Calculated properties

LDA (VWN) gives Ga4Te3S (P3m1, #156) a direction-averaged hole mass mh (harmonic mean) of 0.286 mₑ.
PET-OMat-S (machine-learned potential) gives TiSi5C6 (P3m1, #156) (-0.5% strain applied along the [11-20] axis) an E_strain of 0.334 meV per atom and a σ (uniaxial, tension positive) of -1.969 GPa.
r2SCAN+D3(BJ) gives Bi3SbTe6 (Pm, #6) a lattice parameter a of 7.565 Å, a b lattice parameter of 4.363 Å, a c of 10.74 Å, a crystallographic density Dx of 7.293 g/cm³, a ⟨dNN⟩ of 3.059 Å and a conventional unit cell angle β of 103.5 deg.
SevenNet-0 (machine-learned potential) gives Sn2GeSiO8 (C2) (+1.5% biaxial strain in the (100) plane) an E_strain of 0.558 meV per atom and a mean biaxial stress (tension positive) of 0.338 GPa.
PBEsol gives S (P3221, #154) an incompressibility of 12 GPa. As measured, S (Fddd) has a bulk modulus of 7.8 GPa (298 K).
PBE predicts that LiNbO2 (P63/mmc) has an electron effective mass of 1.76 mₑ.
PET-OMat-S (machine-learned potential) gives Al4PAs2Sb (Amm2, #38) a formation enthalpy of -0.4 eV per atom.
PBEsol gives Ca3WO6 (R-3, #148) (P = 16 GPa) a lowest Γ-point phonon frequency excluding acoustic modes (imaginary reported as negative) of 91.57 cm^-1, a mean clamped-ion dielectric constant of 4.177, a long-wavelength index of refraction (isotropic average) of 2.044 and an optical anisotropy Δn (ne − no) of -0.052.
GFN1-xTB (tight binding) predicts that Ge2SiC (R3m, #160) (P = 4 GPa) has a calculated electronic band gap of 0.0 eV.
SevenNet-0 (machine-learned potential) predicts that LiAg3 (I4/mmm, #139) (+0.5% biaxial strain parallel to (001)) has an average volume per atom of 17 Å³/atom.
optB86b-vdW predicts that a freestanding sheet of Zr3SnS8 has an ionization energy of 6.6 eV.
PBEsol gives Cr3Si-type Mo3Si (-2% biaxial strain parallel to (110)) an average volume per atom of 14 Å³/atom. Measurements on unstrained Mo3Si (Pm-3n) find a volume of 14.61 Å³/atom (diffraction).
PBEsol+SOC predicts that Si has an average volume per atom of 20 Å³/atom. When Si (Fd-3m) is measured, the volume is 20.02 Å³/atom (298 K, diffraction).
SevenNet-0+D3(BJ) (machine-learned potential) gives YScInN3 (P3m1) an average volume per atom of 13 Å³/atom.
MACE-MPA-0+D3(BJ) (machine-learned potential) predicts that Cs2S3 (Cmc21, #36) has a formation enthalpy of -1.0 eV per atom.
rev-vdW-DF2 predicts that rhombohedral MoS2 (ε_biax = +1.5% in the (0001) plane, all other strains zero) has an E_strain of 6.596 meV per atom and a mean biaxial stress (tension positive) of 3.941 GPa.